Calculated properties

compound & symmetry & system & functional & result & lab value \\
\hline
carbon dioxide (CO$_{2}$) & P4$_{2}$/mnm, #136 & external pressure of 2 GPa & HSE06+D3 & a-axis lattice constant 4.091 Å; cell length c 4.611 Å; mass density 1.894 g/cm^3; average nearest-neighbor distance ⟨d$_{NN}$⟩ 1.161 Å; min. C–1NN distance 1.161 Å; longest C–X distance (X = first-shell neighbor) 1.161 Å & CO2 (cubic, Pa-3) at ambient pressure: density 1.56 g/cm³ (194 K) \\
WMoRuNi & Pmm2 & -0.8% uniaxial strain along [010] & r²SCAN & a-axis lattice constant 2.763 Å; length of lattice vector b 4.288 Å; cell length c 4.694 Å; mass density 13.12 g/cm^3; average nearest-neighbor distance ⟨d$_{NN}$⟩ 2.642 Å; min. W–1NN distance 2.663 Å & - \\
Au-In compound AuIn & Pnma, #62 & [100] axis strained uniaxially by +1.2% & r²SCAN & a-axis lattice constant 6.939 Å; length of lattice vector b 3.942 Å; cell length c 6.239 Å; mass density 12.13 g/cm^3; average nearest-neighbor distance ⟨d$_{NN}$⟩ 2.814 Å; min. Au–1NN distance 2.814 Å & - \\
magnesium titanium tantalum oxide MgTi$_{2}$TaO$_{6}$ & R3, #146 & (0001)-plane biaxial strain: -1.6% & r²SCAN & a-axis lattice constant 5.079 Å; cell length c 14.08 Å; mass density 6.286 g/cm^3; average nearest-neighbor distance ⟨d$_{NN}$⟩ 2.002 Å; min. O–1NN distance 1.974 Å; longest O–X distance (X = first-shell neighbor) 2.124 Å & - \\
In4AlP2As3 & R3m & - & r²SCAN & a-axis lattice constant 4.196 Å; cell length c 51.56 Å; mass density 4.899 g/cm^3; average nearest-neighbor distance ⟨d$_{NN}$⟩ 2.538 Å & - \\
Ga$_{2}$NAs & R3m, #160 & (0001)-plane biaxial strain: -0.8% & r²SCAN & a-axis lattice constant 3.566 Å; cell length c 18.07 Å; mass density 5.719 g/cm^3; average nearest-neighbor distance ⟨d$_{NN}$⟩ 2.090 Å; min. N–1NN distance 1.951 Å; longest N–X distance (X = first-shell neighbor) 2.127 Å & - \\
lutetium ruthenium oxide Lu$_{2}$Ru$_{2}$O$_{7}$ & Fd$\bar{3}$m, #227 & - & r²SCAN & a-axis lattice constant 10.07 Å; mass density 8.629 g/cm^3; average nearest-neighbor distance ⟨d$_{NN}$⟩ 2.047 Å & a = 10.075 Å (neutron diffraction) \\
lanthanum manganese germanide LaMnGe & Pmmn, #59 & moments aligned in the same direction & PBEsol & a-axis lattice constant 4.053 Å; length of lattice vector b 4.065 Å; cell length c 7.455 Å; mass density 7.205 g/cm^3; average nearest-neighbor distance ⟨d$_{NN}$⟩ 2.658 Å & - \\